Computed values

[DFT-r2SCAN] MgSnSiGeN4 [Cm]: average volume per atom = 13 Å³ per atom
[EAM (force field)] TiCu [P-6m2] (remark: doubtful: it relaxed to a cell whose proportions differ from the given one's by over 8%): average volume per atom = 15 Å³ per atom; vs lab value: TiCu (P4/mmm): volume = 14.08 Å³/atom (diffraction)
[PET-OMat-S (machine-learned potential)] Mo3InSe3 [P63/m], -2% biaxial strain in the (0001) plane: average volume per atom = 22 Å³ per atom
[PET-OMat-S (machine-learned potential)] Ni3Al2 [P4/mmm]: average volume per atom = 12 Å³ per atom
[DFT-r2SCAN] Au2LaSi2 [I4/mmm]: average volume per atom = 20 Å³ per atom; vs lab value: volume = 19.15 Å³/atom (diffraction)
[MACE-MPA-0 (machine-learned potential)] Co7Zr4Ge6 [Im-3m], [001] axis strained uniaxially by -0.5%: average volume per atom = 15 Å³ per atom
[DFT-r2SCAN] wurtzite gallium monoarsenide [P6_3mc]: average volume per atom = 23 Å³ per atom; vs lab value: GaAs (F-43m): volume = 22.59 Å³/atom (diffraction)
[PET-OMAD-S (machine-learned potential)] GeSi3C4 [R3m], under an applied pressure of 5 GPa: average volume per atom = 11 Å³ per atom
[TPSS] GaCuBaP2 [I-4m2]: average volume per atom = 21 Å³ per atom
[DFT-PBE] NbHf5C3N3 [P3m1]: average volume per atom = 12 Å³ per atom
[DFT-PBEsol] rock-salt YN [Fm-3m]: average volume per atom = 14 Å³ per atom; vs lab value: volume = 14.50 Å³/atom (diffraction)
[WC] cuprite-type disilver oxide: average volume per atom = 17 Å³ per atom; vs lab value: volume = 17.50 Å³/atom (diffraction)
[MACE-MPA-0 (machine-learned potential)] Ga4PAsSb2 [Cm]: average volume per atom = 26 Å³ per atom
[DFT-PBEsol] hexagonal tricobalt nitride: average volume per atom = 9 Å³ per atom
[DFT-PBE] AlIn5Li6 [P3m1], under an applied pressure of 10 GPa: average volume per atom = 16 Å³ per atom
[PBE+D4] ZnCdS2 [P3m1]: average volume per atom = 22 Å³ per atom
[PET-MAD-S 1.6 (machine-learned potential)] LiNa5S6 [Amm2]: average volume per atom = 21 Å³ per atom
[SevenNet-0 (machine-learned potential)] Sr2SnNbO6 [Pmm2] (remark: doubtful): average volume per atom = 14 Å³ per atom
[DFT-PBE] CsCl-type LaAg [Pm-3m], (001) plane strained biaxially by +1%: average volume per atom = 28 Å³ per atom; vs lab value: unstrained LaAg (Pm-3m): volume = 26.58 Å³/atom (diffraction)
[PET-OMat-S (machine-learned potential)] CdMn5Se [P4/mmm], (001) plane strained biaxially by -1.6%: average volume per atom = 16 Å³ per atom
[PET-MAD-S 1.6+D3(BJ) (machine-learned potential)] CuBiPCl [P3m1]: average volume per atom = 26 Å³ per atom
[MACE-MPA-0 (machine-learned potential)] SmSbTe [P4/nmm], +2% biaxial strain in the (110) plane: average volume per atom = 31 Å³ per atom
[PBE+U] VAg2GeO5 [P4/nmm]: average volume per atom = 14 Å³ per atom
[MACE-MPA-0 (machine-learned potential)] SnMnAg2S4 [I-42m], (001) plane strained biaxially by +1%: average volume per atom = 24 Å³ per atom